r2SCAN gives B4PAsSb2 (space group Pmm2) (at 6 GPa) a cell parameter a of 3.450 Å, a unit-cell parameter b of 3.453 Å, a c-axis lattice parameter of 9.827 Å, a D_calc of 5.570 g/cm³, an average nearest-neighbor distance of 2.092 Å and a shortest P nearest-neighbour distance of 2.013 Å. r2SCAN gives Ti2W2CN (space group I-4m2) a cell parameter a of 4.227 Å, a c-axis lattice parameter of 8.343 Å, a D_calc of 10.90 g/cm³ and an average nearest-neighbor distance of 2.067 Å. r2SCAN gives ordered InP0.5As0.5 (space group P3m1) a cell parameter a of 4.239 Å, a c-axis lattice parameter of 13.93 Å, a D_calc of 5.141 g/cm³, an average nearest-neighbor distance of 2.588 Å, a shortest P nearest-neighbour distance of 2.566 Å and a distance from P to its farthest first-shell neighbor of 2.582 Å. r2SCAN+rVV10 gives 2H-tungsten(IV) telluride (space group P63/mmc) (+1.6% uniaxial strain along [0001]) a cell parameter a of 3.536 Å, a c-axis lattice parameter of 14.44 Å, a D_calc of 9.326 g/cm³, an average nearest-neighbor distance of 2.723 Å, a shortest Te nearest-neighbour distance of 2.723 Å and a distance from Te to its farthest first-shell neighbor of 2.723 Å. Experimentally, unstrained WTe2 (orthorhombic, Pmn21) has a density of 9.43 g/cm³ (298 K). r2SCAN gives ordered Mg0.5Cd0.5S (space group P3m1) a cell parameter a of 4.091 Å, a c-axis lattice parameter of 6.627 Å, a D_calc of 3.473 g/cm³, an average nearest-neighbor distance of 2.474 Å, a shortest Mg nearest-neighbour distance of 2.449 Å and a distance from Mg to its farthest first-shell neighbor of 2.469 Å. r2SCAN gives BaZn2GaSn (space group Fmm2) (remark: doubtful: the k-mesh, or the interpolation on it, may be too coarse) a cell parameter a of 6.491 Å and a unit-cell parameter b of 6.531 Å. PBEsol gives calcite-type magnesium carbonate (+1.5% biaxial strain in the (0001) plane) a cell parameter a of 4.718 Å, a c-axis lattice parameter of 14.71 Å, a D_calc of 2.962 g/cm³, an average nearest-neighbor distance of 1.460 Å, a shortest O nearest-neighbour distance of 1.295 Å and a distance from O to its farthest first-shell neighbor of 1.295 Å. Measurements on unstrained MgCO3 (magnesite, R-3c) find a = 4.632, c = 15.01 Å and a density of 3.009 g/cm³ (calculated density). r2SCAN gives Sc4GaN5 (space group R-3m) a cell parameter a of 3.154 Å, a c-axis lattice parameter of 38.19 Å, a D_calc of 4.838 g/cm³ and an average nearest-neighbor distance of 2.215 Å. r2SCAN gives Rb2PdAgF6 (space group Fm-3m) a cell parameter a of 8.671 Å, a D_calc of 5.086 g/cm³ and an average nearest-neighbor distance of 2.283 Å. HSE06 predicts that ordered Mg0.4Cd0.6Se (space group R-3m) has a cell parameter a of 3.964 Å, a c-axis lattice parameter of 48.54 Å, a D_calc of 5.890 g/cm³, an average nearest-neighbor distance of 2.787 Å, a shortest Se nearest-neighbour distance of 2.759 Å and a distance from Se to its farthest first-shell neighbor of 2.835 Å. PBEsol predicts that Ra2LaBiO6 (space group R-3) has a cell parameter a of 6.276 Å, a c-axis lattice parameter of 15.19 Å, a D_calc of 8.613 g/cm³ and an average nearest-neighbor distance of 2.285 Å. r2SCAN predicts that ordered Sn0.3Si0.7 (space group I-4m2) (at 1 GPa) has a cell parameter a of 4.042 Å, a c-axis lattice parameter of 29.02 Å, a D_calc of 3.871 g/cm³, an average nearest-neighbor distance of 2.460 Å, a shortest Sn nearest-neighbour distance of 2.551 Å and a distance from Sn to its farthest first-shell neighbor of 2.729 Å. r2SCAN predicts that Zn7SeTe6 (space group R3m) has a cell parameter a of 4.282 Å, a c-axis lattice parameter of 73.32 Å, a D_calc of 5.572 g/cm³ and an average nearest-neighbor distance of 2.603 Å. r2SCAN predicts that NbRu2Pt (space group C2/m) has a cell parameter a of 5.546 Å, a unit-cell parameter b of 5.547 Å, a c-axis lattice parameter of 3.839 Å, a D_calc of 13.78 g/cm³, an average nearest-neighbor distance of 2.743 Å and an average distance d_avg from Nb to the 12 nearest atoms of 2.754 Å. r2SCAN predicts that NbRh3Ga2 (space group P4/mmm) has a cell parameter a of 2.912 Å, a c-axis lattice parameter of 10.05 Å, a D_calc of 10.54 g/cm³ and an average nearest-neighbor distance of 2.612 Å. r2SCAN predicts that RbScTe2 (space group R3m) has a cell parameter a of 4.318 Å, a c-axis lattice parameter of 25.58 Å, a D_calc of 4.652 g/cm³, an average nearest-neighbor distance of 3.130 Å and an average distance d_avg from Rb to the 6 nearest atoms of 3.637 Å. HSE06 predicts that Ag2Zn2AlGaTe6 (space group P1) (at 6 GPa) has a cell parameter a of 7.368 Å, a unit-cell parameter b of 7.383 Å, a c-axis lattice parameter of 7.423 Å, a D_calc of 6.125 g/cm³, an average nearest-neighbor distance of 2.569 Å and a shortest Al nearest-neighbour distance of 2.512 Å. r2SCAN gives TiAg3 (space group P63/mmc) a cell parameter a of 5.840 Å, a c-axis lattice parameter of 4.680 Å, a D_calc of 8.924 g/cm³, an average nearest-neighbor distance of 2.883 Å and an average distance d_avg from Ag to the 12 nearest atoms of 2.902 Å. r2SCAN predicts that YSbO3 (space group R3m) (at 1.5 GPa) has a cell parameter a of 6.207 Å, a c-axis lattice parameter of 7.786 Å, a D_calc of 4.960 g/cm³, an average nearest-neighbor distance of 2.021 Å and an average distance from the Y site to its 6 nearest neighbors of 2.280 Å. HSE06 gives Ag2Al2TeSe3 (space group C2) a cell parameter a of 12.68 Å, a unit-cell parameter b of 6.058 Å, a c-axis lattice parameter of 6.169 Å, a D_calc of 5.017 g/cm³, an average nearest-neighbor distance of 2.496 Å and an angle between the a and c axes of the conventional cell of 117.6 degrees. r2SCAN predicts that GaAl5PAs5 (space group P3m1) has a cell parameter a of 3.980 Å, a c-axis lattice parameter of 19.65 Å, a D_calc of 3.759 g/cm³, an average nearest-neighbor distance of 2.433 Å, a shortest P nearest-neighbour distance of 2.384 Å and a distance from P to its farthest first-shell neighbor of 2.415 Å. r2SCAN gives Pb3SnS2Se2 (space group Cmmm) (at 2 GPa) a cell parameter a of 8.437 Å, a unit-cell parameter b of 11.96 Å, a c-axis lattice parameter of 4.219 Å, a D_calc of 7.511 g/cm³, an average nearest-neighbor distance of 2.967 Å and a shortest Pb nearest-neighbour distance of 2.983 Å. r2SCAN gives RhCuTe4 (space group P2/m) (+0.8% uniaxial strain along [100]) a cell parameter a of 5.455 Å, a unit-cell parameter b of 3.964 Å, a c-axis lattice parameter of 7.202 Å, a D_calc of 7.219 g/cm³, an average nearest-neighbor distance of 2.621 Å and a shortest Cu nearest-neighbour distance of 2.577 Å. r2SCAN gives Pd3ZnO6 (space group Cmmm) a cell parameter a of 7.118 Å, a unit-cell parameter b of 9.904 Å, a c-axis lattice parameter of 3.112 Å, a D_calc of 7.276 g/cm³ and an average nearest-neighbor distance of 1.995 Å. r2SCAN gives B4P2AsSb (space group P-4m2) (-4.5% uniaxial strain along [001]) a cell parameter a of 3.402 Å, a c-axis lattice parameter of 9.172 Å, a D_calc of 4.722 g/cm³, an average nearest-neighbor distance of 2.020 Å, a shortest B nearest-neighbour distance of 1.983 Å and a distance from B to its farthest first-shell neighbor of 2.181 Å. r2SCAN gives Ta2Se3 (space group P21/m) (-1% biaxial strain in the (010) plane) a cell parameter a of 6.547 Å, a unit-cell parameter b of 3.450 Å, a c-axis lattice parameter of 9.177 Å, a D_calc of 9.907 g/cm³, an average nearest-neighbor distance of 2.568 Å and a shortest Se nearest-neighbour distance of 2.507 Å. In experiments on Ta2Se3 (P21/m), a = 6.495, b = 3.408, c = 9.206 Å (cell quoted from ICSD 42982, on the paper's own axes). In experiments on unstrained Ta2Se3 (Mo2S3 type, P21/m), the density is 10.04 g/cm³ (X-ray density, X-ray diffraction). HSE06+D3 gives tetragonal CHN (space group I4mm) (at 6 GPa) a cell parameter a of 3.738 Å, a c-axis lattice parameter of 4.103 Å, a D_calc of 1.565 g/cm³, an average nearest-neighbor distance of 1.104 Å, a shortest C nearest-neighbour distance of 1.082 Å and a distance from C to its farthest first-shell neighbor of 1.148 Å. Experimentally, CHN (phase I (tetragonal, high-temperature), I4mm) at ambient pressure has a = 4.63, c = 4.34 Å (diffraction). r2SCAN gives ZrNi2Ge (space group P63/mmc) a cell parameter a of 4.030 Å, a c-axis lattice parameter of 8.100 Å, a D_calc of 8.200 g/cm³ and an average nearest-neighbor distance of 2.490 Å. r2SCAN gives IrRh2Pt (space group I4/mmm) a cell parameter a of 3.839 Å, a c-axis lattice parameter of 7.705 Å, a D_calc of 17.34 g/cm³ and an average nearest-neighbor distance of 2.715 Å. r2SCAN gives RbAuS2O8 (space group P-1) a cell parameter a of 4.222 Å, a c-axis lattice parameter of 8.891 Å, a D_calc of 4.428 g/cm³, an average nearest-neighbor distance of 1.650 Å and an average distance d_avg from S to the 4 nearest atoms of 1.490 Å. Experimentally, RbAuS2O8 (P-1) has a = 4.236, b = 4.975, c = 8.89 Å (single crystal, single-crystal diffraction, on the paper's own axes). r2SCAN gives NbPd2 (space group C2/m) a cell parameter a of 4.850 Å, a unit-cell parameter b of 8.406 Å, a c-axis lattice parameter of 2.820 Å, a D_calc of 10.87 g/cm³, an average nearest-neighbor distance of 2.797 Å and an average distance d_avg from Nb to the 12 nearest atoms of 2.803 Å. r2SCAN predicts that CaCo2SiSb (space group Fmm2) has a cell parameter a of 5.625 Å, a unit-cell parameter b of 5.628 Å, a c-axis lattice parameter of 10.76 Å, a D_calc of 6.003 g/cm³, an average nearest-neighbor distance of 2.460 Å and an average distance d_avg from Sb to the 4 nearest atoms of 2.484 Å.